Computed values

Ca2AgSn (P4/mmm)
functional: r2SCAN
electronic density of states at the Fermi level N(EF): 0.39 per eV per atom

Na4Mg(SCN)6 (P-31c)
functional: r2SCAN
mean atomic volume: 19 A^3/atom
experiment: volume = 19.66 Å³/atom (diffraction)